Simulation summary

formula, space group, case, functional, remark, result, observed
Sr4As2HBr, R-3m, -, DD-PBE0, -, calculated lowest direct bandgap 2.600 eV, -
NbPt2, I4/mmm, -, MACE-MPA-0 (machine-learned potential), -, elastic constant C44 92.91 GPa; Hill-averaged Poisson ratio 0.409, -
HgO, P3221, -, DFT-LDA, -, calculated VBM–CBM gap 1.05 eV, HgO (Pnma): band gap = 1.9 eV (powder)
Mg2LuAg, F-43m, on the lattice of Mg2LaAg, MS2, -, N(E) within ~0.2 eV of EF 0.687 states/eV per atom; mean carrier speed at the Fermi energy 5.401 10⁵ m/s, -
KHf2N3, P-3m1, -, HSE06 hybrid DFT, -, calculated VBM–CBM gap 2.81 eV, -
NbO, Pm-3m, pressure: 10 GPa, r2SCAN meta-GGA, -, N(E) within ~0.2 eV of EF 0.328 states/eV per atom; polarization-averaged intraband plasma energy 5.557 eV; directionally averaged resistivity–mean free path product 10.89 10⁻¹⁶ Ω m², -
TiPd5, Cmmm, -, HSE06 hybrid DFT, without LO-TO splitting, maximum zone-center phonon frequency (no LO-TO splitting) 221 cm⁻¹, -
Cs2NaTlF6, Fm-3m, -, GAM, -, average volume per atom 19.4 Å3/atom, -